DFT results

r²SCAN gives BaSr2Al2SnO9 in P-3m1 an average volume per atom of 12.1 Å³ per atom.
r²SCAN predicts that a BaGeAs(11-20) slab in P-6m2 (9.2 Å slab) has a surface energy per unit area of 0.33 J/m².
PET-OMat-S (machine-learned potential) gives ordered PdSe0.25S1.75 in P3m1 (remark: doubtful: it includes the strain energy of another functional's geometry) a ΔE_f of -0.18 eV/atom.
RS-DDH predicts that LaYTaNbO8 in C2 has a computed energy band gap of 5.75 eV.
r²SCAN predicts that a MgSc3Au2(1 1 0) slab in P4/mmm (9.7 Å slab) has an electron work function of 3.84 eV.
MS-PBEl predicts that tin substituting for gallium (next to 1 Ga and 3 Te) in a sheet of ordered GaTe0.5S0.5 (site fraction 1/18) (remark: doubtful: it includes the strain energy of another functional's geometry) has a substitution energy of 1.40 eV.
PET-OMat-S (machine-learned potential) predicts that MgHf4InN2 in P-6m2 has a ΔE_f of -0.97 eV/atom.
r2SCAN+D3(BJ) predicts that a neutral vacancy on the arsenic sublattice (next to 3 Al and 1 In) in In4Al3P4As3 in P1 (28-site supercell) has a total spin moment m_s of the cell of 0.966 Bohr magnetons and a highest spin moment of any atom of 0.092 Bohr magnetons.
HSE06 predicts that a FePt4Ni3(1 0 0) slab in I4/mmm (9.5 Å slab) has an electron work function of 4.66 eV.
PET-OMat-S (machine-learned potential) gives a neutral vacancy on the zirconium sublattice in ZrRuPdGa in I-4m2 (32-atom cell, chemical potentials of the pure elements) a defect formation energy of 2.99 eV.
HSE06 gives indium substituting for aluminum in CuAlI4 in I-4 (site fraction 1/5) (remark: doubtful) a cell length a of 6.555 angstrom and a ΔV/V (per-atom volumes) of 1.495 %.
HSE06 predicts that a neutral selenium antisite on the antimony site in a sheet of Bi4Sb2SeTe8 (30-site supercell) (remark: doubtful) has an electron work function of 5.15 eV.
r²SCAN gives germanium substituting for gallium in Ti3GaCN in P-3m1 (site fraction 1/8) a cell length a of 3.048 angstrom, a lattice constant c of 18.05 angstrom, an average bond length at the dopant site (12 nearest neighbors) of 2.912 angstrom and a ΔV/V (per-atom volumes) of -0.244 %.
PET-MAD-S 1.6 (machine-learned potential) predicts that bismuth substituting for magnesium in ordered Mg0.25Cd0.25Zn0.5O in P-42m (site fraction 1/4) has a substitution energy of 4.49 eV.
HSE06 predicts that a two-dimensional structure of Ge6SnTe8 in R-3 (2L) has a computed smallest direct gap of 0.682 eV.
rMS-RPBEl gives a neutral tellurium antisite on the lead site (site 2 of 4) in Pb2SnS2Te in P3m1 (36-atom cell, chemical potentials of the pure elements) (remark: doubtful: it includes the strain energy of another functional's geometry) a defect formation energy of 1.57 eV.
r2SCAN+D3(BJ)-ATM predicts that zinc substituting for gallium (site 2 of 2) in ordered In0.5Ga0.5P0.75Sb0.25 in P1 (site fraction 1/8) (remark: doubtful) has a total spin moment m_s of the cell of 0.448 Bohr magnetons and a highest spin moment of any atom of 0.054 Bohr magnetons.
HSE06 gives a ScBi3O6(0 1 0) slab in P21/c (9.2 Å slab) a computed energy band gap of 3.25 eV.
GGA-PBEsol gives Rb2CuAuI6 in I4/mmm an average volume per atom of 37.2 Å³ per atom.
HSE06 gives Mo substituting for V in VRh in P4/mmm (1 in 16) a substitution energy of 0.31 eV.
GGA-PBEsol predicts that a neutral vacancy on the indium sublattice (site 2 of 3) in ordered In0.75Ga0.25As in P3m1 (32-atom cell, chemical potentials of the pure elements) (remark: doubtful) has a defect formation energy of 3.02 eV.
HSE06 gives a neutral vacancy on the antimony sublattice in Sc3Zr3MnSb2 in P-62m (27-site supercell) an electronic DOS in a window of about ±0.4 eV centered on the Fermi energy of 0.574 states/eV per atom, a spin polarization ratio near the Fermi energy of 43.95 %, a total spin moment m_s of the cell of 6.162 Bohr magnetons and a highest spin moment of any atom of 3.702 Bohr magnetons.
AM05 predicts that phosphorus substituting for antimony (site 1 of 3) in Ca2TiPd3Sb4 in C222 (site fraction 1/12) (remark: doubtful: it includes the strain energy of another functional's geometry) has a substitution energy of 0.01 eV.
GGA-PBEsol predicts that NpN in Fm-3m has an electronic DOS in a window of about ±0.4 eV centered on the Fermi energy of 2.006 states/eV per atom, a spin polarization ratio near the Fermi energy of 68.11 % and a highest spin moment of any atom of 2.349 Bohr magnetons. As measured, NpN (Fm-3m) has an ordered moment of 1.4 μB (polycrystal, for Np).